{"compound": "TaMoSe4", "space_group": "Cm", "system": "-2% biaxial strain in the (100) plane", "method": "PBE+D3(BJ)", "volume [Å³/atom]": 19.6}
{"compound": "NiOCl", "system": "sheet, on the lattice of CrOCl", "method": "DFT (PBE)", "remark": "doubtful", "E_vac − EF [eV]": 6.17}
{"compound": "In3GaP2As2", "space_group": "No. 160", "method": "PET-OMAD-S (machine-learned potential)", "modulus of rigidity (Hill average) [GPa]": 28.81, "modulus of elasticity (Hill average) [GPa]": 74.62, "elastic modulus C11 [GPa]": 104.8, "elastic modulus C12 [GPa]": 40.85, "elastic modulus C13 [GPa]": 35.39, "elastic modulus C33 [GPa]": 113.3}
{"compound": "ZnSiO3", "space_group": "No. 8", "method": "DFT (r2SCAN)", "remark": "doubtful", "hole effective mass mh* harmonically averaged over directions [m₀]": 1.434}
{"compound": "MgSnO2", "space_group": "No. 25", "system": "ordered, space group Pmm2, 75% unlike pairs", "method": "r2SCAN+D3(BJ)", "volume [Å³/atom]": 16.5}
{"compound": "Zr2SnMoS8", "space_group": "No. 10", "method": "DFT (PBEsol)", "average DOS within approximately ±0.4 eV of the Fermi level [states/eV per atom]": 0.292}
{"compound": "Si6GeSn5", "space_group": "No. 156", "method": "GFN1-xTB (tight binding)", "lowest optical phonon frequency at Γ (imaginary shown as negative) [1/cm]": 20.57}
{"compound": "Sr2ScNbO6", "space_group": "P4/mmm", "method": "DFT (PBEsol)", "ΔHf [eV/atom]": -3.16}
{"compound": "paraelectric LiNbO3", "method": "PET-MAD-S 1.6 (machine-learned potential)", "volume [Å³/atom]": 10.6, "experimental value": "volume = 10.29 Å³/atom (diffraction)"}
{"compound": "ordered Mg0.2Zn0.8O", "space_group": "No. 8", "method": "PET-OMAD-S (machine-learned potential)", "volume [Å³/atom]": 11.8}
{"compound": "BeVN2", "space_group": "No. 194", "method": "DFT (PBEsol)", "crystal density [g cm⁻³]": 4.896, "avg. NN distance rNN [Å]": 1.938, "lattice parameter along the a axis [Å]": 2.720, "c-axis lattice parameter [Å]": 9.316, "⟨dNN⟩ (V site, 6-fold coordination) [Å]": 1.990}
{"compound": "Cd3Al2SnO8", "space_group": "No. 8", "method": "MACE-MPA-0 (machine-learned potential)", "bulk modulus B0 [GPa]": 141}
{"compound": "I", "space_group": "No. 69", "system": "at 2 GPa", "method": "DFT (PBE)", "average DOS within approximately ±0.4 eV of the Fermi level [states/eV per atom]": 0.515}
{"compound": "cubic perovskite LaAlO3", "system": "(001) biaxial strain, ε = +1%", "method": "GW (G0W0@PBE)", "computed E_gap [eV]": 4.38, "experimental value": "unstrained LaAlO3 (perovskite, R-3c): band gap = 5.6 eV"}
{"compound": "Fe4CoPt5", "space_group": "P4/mmm", "system": "-2.25% uniaxial strain along [100], other dimensions held", "method": "EAM (force field)", "E(ε) − E(0) [meV per atom]": 6.738, "uniaxial stress σ (positive in tension) [GPa]": -7.557}
{"compound": "TaSnSe4", "space_group": "No. 187", "method": "rev-vdW-DF2", "remark": "without LO-TO splitting", "ω_max(Γ) [1/cm]": 224}